Calculations on HfMn3Pd12 in P4/mmm, No. 123 with r2SCAN meta-GGA yield a density of 11.13 g/cm³, an energy above competing phases of 5 meV/atom, a cohesive energy of 4.57 eV/atom and a states at Fermi level of 0.63 per eV per atom.
Calculations on BiSc3Te2 in R-3m, No. 166 with r²SCAN+rVV10 yield a calculated band gap of 0.00 eV.
Calculations on V4Zn5 in I4/mmm, No. 139 with r2SCAN meta-GGA yield a volume of 13.7 Å³/atom. Experimentally, V4Zn5 (I4/mmm) has a volume of 14.22 Å³/atom (diffraction).
Calculations on BaCaMgP2 in Cmc2_1, No. 36 with r²SCAN+rVV10 yield an energy of formation of -1.20 eV/atom.
Calculations on Zn4B6O12Se in I-43m with Boltzmann equation in r²SCAN yield a mean width of the phonons, as a share of their frequency, at 300 K by the Boltzmann equation in r2SCAN of 0.91 %.
Calculations on Ca2PtGe3 in P6/mmm, No. 191 with r2SCAN meta-GGA yield a shear modulus of 45 GPa and a Young's modulus of 112 GPa.
With r2SCAN meta-GGA, we obtain for SrCoRuO5 in P2_1/c, No. 14 a reflectance at 58.4 nm by TDDFT of 6.34 %, a reflectance at 30.4 nm by TDDFT of 1.62 %, a depth of absorption at 58.4 nm by TDDFT of 8.7 nm and a depth of absorption at 30.4 nm by TDDFT of 15.2 nm.
Calculations on Na2TlCl3 in Pmc2_1, No. 26 with optB86b-vdW yield a net moment of 0.00 μB/atom.
Calculations on nordenskiöldine (CaSn(BO3)2) with r2SCAN meta-GGA yield a net moment of 0.00 μB/atom.
With r²SCAN+rVV10, we obtain for fergusonite lanthanum orthoniobate in C2/c, No. 15 a volume of 13.8 Å³/atom. Experiment gives LaNbO4 (C2/c) a volume of 13.85 Å³/atom (diffraction).
With r2SCAN meta-GGA, we obtain for GdZnIn2 in C2/m, No. 12 (remark: the magnetic order is undecided) a net moment of 0.00 μB/atom.
With r²SCAN+rVV10, we obtain for CaY2Pd3Al3 in Amm2, No. 38 a shear modulus of 29 GPa and a Young's modulus of 79 GPa.
Calculations on the (10-12) surface of Y2ZrN3 in P-3m1 with r2SCAN meta-GGA yield a work function of 1.74 eV.
Calculations on MgCd3Se4 in P-43m, No. 215 with G₀W₀@r²SCAN (with r²SCAN's spin-orbit coupling added) yield a calculated least direct gap by G0W0 with spin-orbit coupling of 2.26 eV and a calculated excess of the least direct gap over the band gap by G0W0 with spin-orbit coupling of 0.00 eV.
With r²SCAN+U, we obtain for monoclinic vanadium trioxide a density of 4.91 g/cm³ and an energy above competing phases of -47 meV/atom. In the lab, V2O3 (corundum, R-3c) shows a density of 4.87 g/cm³ (given as specific gravity).
Calculations on SrCaYBiO6 in P-1, No. 2 with r2SCAN meta-GGA yield a bulk modulus of 132 GPa.
Calculations on HgZn2Te3 in Cc, No. 9 with phonons at Γ and the response to a field (r²SCAN) yield a static permittivity, as AMSET was given it of 13.9 and a polar phonon's effective energy of 16 meV.
With HSE06+D3, we obtain for WNCl3 (tungsten(VI) nitride chloride) in P-1, No. 2 a net moment of 0.00 μB/atom.
With r2SCAN meta-GGA, we obtain for the La3Mg7Tl4(0 1 2) surface in Immm, No. 71 a work function of 3.36 eV.
Calculations on the (101) surface of CdVO3Cl in Pnma with r2SCAN meta-GGA yield a surface energy of 0.42 J/m2.
With r²SCAN+rVV10, from the optical spectrum, we obtain for Sr6Sb3O in Cmc21 a plasma energy of the free electrons of 1.40 eV.
Calculations on LaBi3Ni4O12 in P1, No. 1 with r²SCAN+U yield an energy of formation of -1.50 eV/atom.
With a photodiode's simulation (drift-diffusion, with HSE06's gap and AMSET on r²SCAN's bands), we obtain for NaBaTeF in P4/nmm (wavelength: 230, thickness: 2000, diameter: 50, bias: 3, gap: HSE06, bands: semilocal) a photodiode bandwidth of 0.40 GHz, a quantum efficiency at 230 nm of 100 %, a bandwidth-efficiency product of 0.40 GHz and a saturation current density of 22.7 A/cm².
Calculations on Ca5CdO6 in C2/m, No. 12 (temperature: 300) with r2SCAN meta-GGA yield a lattice thermal conductivity along c at 300 K by the Boltzmann equation in r2SCAN of 8.62 W/(m K).